Simulation summary

Compound; Symmetry; Case; Functional; Remark; Result; measured
InZnSiN3; Cc, monoclinic; -; revPBE; -; formation energy -0.5 eV/atom; -
HfVO4; P-42_1m, tetragonal; (100) surface, 4.7 Å thick film; PBEsol; -; surface energy 1.1 J/m2; -
AuHgTeI; Pmma; -; PBEsol; -; volume 32 Å³/atom; -
Sc2SeS2; -; two-dimensional structure; PBEsol; -; electron affinity 5.2 eV; -
SrPbHfTiO6; Pmmm; -; PBE; -; hole mass (harmonic mean over directions) 0.512 m_e; -
ordered CoGe0.5Si0.5; P2_1, monoclinic; (100) surface, 4.5 Å thick film; PBEsol; -; "mean distance to the nearest neighbour 2.319 Å; distance between the film's outermost nuclei 3.084 Å; shortest distance between two atoms 2.274 Å"; -
α-GeSe; Pnma, orthorhombic; two-dimensional structure, 1-layer slab; LDA; -; electron affinity 3.5 eV; GeSe (Pnma): electron affinity = 4.27 eV (ionisation energy less the band gap)
Sn4PbS3Te2; R3m, rhombohedral; (11-20) surface, 8.6 Å thick film; PBEsol; -; electron affinity 3.7 eV; -
SrRuO3; Cmcm, orthorhombic; neutral Va_{Ru}, relative to the pure elements, supercell of 30 atoms; PBEsol; doubtful: it includes the strain energy of another functional's geometry; formation energy 2.6 eV; -
Pt; Fm-3m, cubic; -; LDA; -; volume 15 Å³/atom; volume = 15.09 Å³/atom (diffraction)
Sr2HfTiO6; I4/m; -; PBEsol; doubtful: the cell and its end members may not have kept one structure; energy of mixing from SrTiO3 and SrHfO3 in the I4/mcm structure 8.778 meV/atom; -
Ba2Li2CS; P-6m2, hexagonal; (11-20) surface, 6.2 Å thick film; PBEsol; -; surface energy 0.6 J/m2; -
cubic double perovskite Ba2YNbO6; -; -; r2SCAN; -; volume 15 Å³/atom; volume = 14.99 Å³/atom (diffraction)
ordered Hf0.5Zr0.5Si; P2_1/c, monoclinic; -; PET-OMat-S (machine-learned potential); -; volume 17 Å³/atom; -
Fe2CoPd; P4/mmm, tetragonal; (110) surface, 7.6 Å thick film; PBE; doubtful: it includes the strain energy of another functional's geometry; surface energy 2.2 J/m2; -
Cu; -; slab cut parallel to the (110) plane, thickness ≈ 9 Å, Ni substituted for the outermost Cu; PBEsol; -; net magnetic moment 0.1 μB/atom; -